First-principles data

With rev-vdW-DF2, we obtain for Pb8C7Ge [P3m1, No. 156] an E_form of 1.4 eV per atom.
Calculations on AuCuI2 [R3m, No. 160] with PBEsol yield a frequency of the lowest Γ-point optical mode (negative values denote imaginary frequencies) of 19.17 cm⁻¹.
Calculations on Fe2CoNi [Cm] (at 5 GPa) with PBE yield a lattice constant a of 8.317 Å, a unit-cell parameter b of 2.484 Å, a c-axis lattice parameter of 4.343 Å, a theoretical density of 8.607 g/cm3, an average nearest-neighbor distance of 2.462 Å and a shortest bond length from Ni to its first coordination sphere of 2.475 Å.
Calculations on Pd3Au5 [P4mm, No. 99] with r2SCAN (remark: doubtful: it includes the strain energy of another functional's geometry) yield an E_form of -0.1 eV per atom.
With HSE06, we obtain for ZnCd3S4 [Cm, No. 8] (P1 order with 46% unlike pairs) a calculated band-gap energy of 2.4 eV.
Calculations on tetragonal PTO (-1.5% uniaxial strain along [001]) with LDA (VWN) yield a calculated band-gap energy of 1.8 eV.
With LDA, we obtain for Sn3MgO4 [P4mm, No. 99] an average electron effective mass of 0.47 mₑ.
With LDA, we obtain for In2GaAl2N5 [R3m, No. 160] a calculated minimum direct energy gap of 0.870 eV.
Calculations on Ag4Rh2HgSi [R3m, No. 160] with PBEsol (remark: doubtful: it includes the strain energy of another functional's geometry) yield an E_form of 0.0 eV per atom.
With PBE+D3(BJ), we obtain for MoSSe [Cm, No. 8] a cell volume per atom of 19 Å³ per atom.
Calculations on Ni3Au3Sn2 [P-6m2, No. 187] with PBEsol yield an E_form of 0.0 eV per atom.
With rev-vdW-DF2, we obtain for AuTlAsCl [P3m1, No. 156] (at 2 GPa) a cell volume per atom of 29 Å³ per atom.
With PBE, we obtain for purple plague (AuAl2) [Fm-3m, No. 225] (+1.5% uniaxial strain along [001], other dimensions held) (remark: without LO-TO splitting) a highest optical phonon frequency at Γ of 248 cm⁻¹.
Calculations on vacancy-ordered double perovskite Cs2SnCl6 [Fm-3m] (-2% biaxial strain in the (001) plane) with PBEsol yield an elastic strain energy of 1.668 meV/atom and a direction-averaged in-plane stress σip (positive for tension) of -0.456 GPa.
With SevenNet-0 (machine-learned potential), we obtain for Sc2AgGeN4 [P-6m2, No. 187] a bulk elastic modulus of 153 GPa.
Calculations on MnCdTe2 [R3m, No. 160] (spins ferromagnetic) with PBE yield a maximum atom-resolved spin moment of 4.199 μB.
In experiments on BaTiS3 (P63/mmc), the volume is 22.92 Å³/atom (diffraction). With MACE-MPA-0 (machine-learned potential), we obtain for barium titanium sulfide [Amm2, No. 38] a cell volume per atom of 23 Å³ per atom.
Calculations on CsOs2O6 [Fd-3m, No. 227] with PBEsol yield an E_form of -1.3 eV per atom.
Calculations on Pb2Ti2N3F3 [Pmmm, No. 47] (on the lattice of Pb2Zr2N3F3) with PBE yield an average nearest-neighbor distance of 2.260 Å and a mean bond length between the Ti site and its 6 nearest neighbours of 2.143 Å.
With PBEsol, we obtain for La3YSc4O12 [Im-3m, No. 229] a cell volume per atom of 13 Å³ per atom.
Calculations on In4GaP4As [Cm, No. 8] (-1% biaxial strain in the (001) plane) with PBEsol yield an average electron effective mass of 0.04 mₑ.
Calculations on O3-NaTiO2 (on the lattice of CuTiO2) with LDA yield a DOS near EF (about ±0.2 eV) of 0.599 states/eV per atom and a mean Fermi velocity ⟨vF⟩ of 2.511 10⁵ m/s.
Calculations on BaSrHf2O6 [P4/mmm, No. 123] (+1.6% biaxial strain in the (110) plane, other dimensions held) with PBE0@PBE yield a calculated band-gap energy of 6.1 eV.
Calculations on Nb3Zn [Pmm2, No. 25] with PBE yield a cell volume per atom of 17 Å³ per atom.
Experiment gives VN (B1, Fm-3m) a Debye temperature of 420 K (calorimetric, computed per mole of metal atoms, not per mole of all atoms, low-temperature specific heat). Experiment gives VN (Fm-3m) a Poisson's ratio of 0.256 (film, VRH average of measured elastic constants). With PET-MAD-S 1.6 (machine-learned potential), we obtain for WC-type VN [P-6m2] an elastic modulus C44 of 240.8 GPa, a Poisson's ratio (Hill) of 0.163, a longitudinal sound speed in the polycrystalline material of 10.11 km s⁻¹, a polycrystalline shear wave velocity of 6.414 km s⁻¹ and an elastic Debye temperature θD of 1027 K.
Calculations on Hg6ZnSeTe6 [R3m, No. 160] (+1% uniaxial strain along [0001]) with PBEsol yield an avg. transverse strain εT of -0.299 %.
With LDA, we obtain for BiSbSeTe2 [R3m, No. 160] a cell volume per atom of 30 Å³ per atom.
Calculations on Ag3GaO3 [R32, No. 155] with r2SCAN yield a theoretical density of 6.954 g/cm3, an average nearest-neighbor distance of 1.959 Å, a lattice constant a of 10.81 Å, a c-axis lattice parameter of 3.123 Å and a mean bond length between the Ga site and its 3 nearest neighbours of 1.776 Å.
Calculations on Hf2TiC3 [P-3m1, No. 164] with SevenNet-l3i5 (machine-learned potential) yield a cell volume per atom of 12 Å³ per atom.
Calculations on KNaSe [P4/nmm, No. 129] with PET-MAD-S 1.6+D3(BJ) (machine-learned potential) yield a frequency of the lowest Γ-point optical mode (negative values denote imaginary frequencies) of 83.69 cm⁻¹.
Calculations on TiSi2NbC4 [P3m1, No. 156] (-2.4% biaxial strain in the (0001) plane, other dimensions held) with PET-OMAD-S (machine-learned potential) yield an elastic strain energy of 19.42 meV/atom and a direction-averaged in-plane stress σip (positive for tension) of -11.33 GPa.
When GeO2 (P3221) is measured, the band gap is 6.6 eV (hexagonal, quartz type). Calculations on quartz-type germania with GW (G₀W₀@PBE) yield a calculated band-gap energy of 5.7 eV.